Simulation summary

When Sr2ZnO2(SO4) (space group Pca21) is calculated with DFT-r2SCAN, the cell volume per atom is 14.5 Å3/atom. We ran DFT-r2SCAN on Ce₃Pr (space group Pm3̄m) and found that its cell volume per atom is 32.5 Å3/atom. When Ba₃Fe₄Zn₂As₄P₂ (space group I4mm) is calculated with DFT-r2SCAN, the cell volume per atom is 21.3 Å3/atom. We ran r²SCAN+rVV10 on La5CeTh9 (space group P3m1) and found that its cell volume per atom is 32.2 Å3/atom. We ran r²SCANh on K8CaSc6GeS16 (space group P2/m) and found that its cell volume per atom is 23.2 Å3/atom. We ran r²SCAN+rVV10 on GaSiAsO₅ (space group P2₁/c) and found that its cell volume per atom is 13.8 Å3/atom. We ran DFT-r2SCAN on Cu₁₁V₄O₁₆ (space group P4̄m2) and found that its cell volume per atom is 11.6 Å3/atom. We ran DFT-r2SCAN on Al3TiO6 (space group P2/c) and found that its cell volume per atom is 9.0 Å3/atom. We ran r²SCAN+U on Zn₂Ti₂O₅ (space group C2/m) and found that its cell volume per atom is 13.4 Å3/atom. We ran DFT-r2SCAN on LaGaO₂ (space group R3̄m) and found that its cell volume per atom is 17.9 Å3/atom. We ran DFT-r2SCAN on BaGeO₂(SO₄) (space group P2₁/m) and found that its cell volume per atom is 13.8 Å3/atom. We ran DFT-r2SCAN on LuFe4Si2 (space group Pnnm) (no spin) and found that its cell volume per atom is 12.6 Å3/atom. We ran DFT-r2SCAN on Sr2Lu2O5 (space group P21/m) and found that its cell volume per atom is 14.9 Å3/atom. When copper(I) ferrite (space group Pna2₁) is calculated with r²SCAN+U, the cell volume per atom is 11.9 Å3/atom. Experiment gives CuFeO2 (R-3m) a volume of 11.41 Å³/atom (diffraction). We ran DFT-r2SCAN on Li₃ScNi₂ (space group P3) and found that its cell volume per atom is 15.6 Å3/atom. We ran r²SCAN+rVV10 on LaTiSbS₆ (space group Cmc2₁) (without spin polarization) and found that its cell volume per atom is 22.2 Å3/atom.